crystal, symmetry, functional, remark, result, observed
monoclinic MoF5, C2/m, GGA-PBEsol, it relaxed far from the starting structure, unit-cell parameter a 10.174 Å; cell length b 14.610 Å; unit-cell edge length c 6.130 Å; β angle 87.82 °, "a = 9.472, b = 14.12, c = 5.086 Å (single crystal, 100 K, single-crystal XRD, on the paper's own axes)"
AlB2-type MgB2, P6/mmm, revTPSS, -, unit-cell parameter a 3.068 Å; unit-cell edge length c 3.499 Å, "a = 3.088, c = 3.521 Å (X-ray diffraction)"
hexagonal Ni2P, -, GGA-PBE, -, unit-cell parameter a 5.878 Å; unit-cell edge length c 3.375 Å, "a = 5.864, c = 3.385 Å (Fe2P type, 915 degrees noted beside entry)"
orthorhombic PdS2, Pbca, vdW-DF3-opt2, -, unit-cell parameter a 5.502 Å; cell length b 5.582 Å; unit-cell edge length c 7.400 Å, "a = 5.46, b = 5.541, c = 7.531 Å (diffraction, on the paper's own axes)"
orthorhombic CeTe3, Cmcm, GGA-PBEsol, -, unit-cell parameter a 4.357 Å; cell length b 25.209 Å; unit-cell edge length c 4.356 Å, "b = 26.02 Å (single crystal, X-ray diffraction, on the paper's own axes)"
rhombohedral Sb2Te3, R-3m, revPBE+D3, -, unit-cell parameter a 4.236 Å; unit-cell edge length c 29.570 Å, "a = 4.271, c = 30.459 Å (single crystal, single-crystal XRD)"
Zn2PN3, Cmc21, MS2, -, unit-cell parameter a 9.297 Å; cell length b 5.443 Å; unit-cell edge length c 4.925 Å, "a = 9.418, b = 5.44, c = 4.948 Å (powder X-ray diffraction, on the paper's own axes)"
Pt2Al3, P-3m1, BLYP, -, unit-cell parameter a 4.277 Å; unit-cell edge length c 5.337 Å, a = 4.209 Å (hexagonal)
rock-salt ScN, Fm-3m, r2SCANh, -, unit-cell parameter a 4.493 Å, "a = 4.496 Å (NaCl type, 298 K)"
Dy3Ga5O12, Ia-3d, BLYP, -, unit-cell parameter a 12.534 Å, "a = 12.307 Å (garnet, 298 K)"
BaHgS2, Pmc21, r2SCAN+D3, -, unit-cell parameter a 4.218 Å; cell length b 14.378 Å; unit-cell edge length c 7.344 Å, "a = 4.217, b = 14.409, c = 7.335 Å (296 K, diffraction, on the paper's own axes)"
orthorhombic Cr3B4, Immm, r2SCAN+D4, -, unit-cell parameter a 2.918 Å; cell length b 2.972 Å; unit-cell edge length c 12.842 Å, "a = 2.952, b = 2.986, c = 13.02 Å (diffraction, on the paper's own axes)"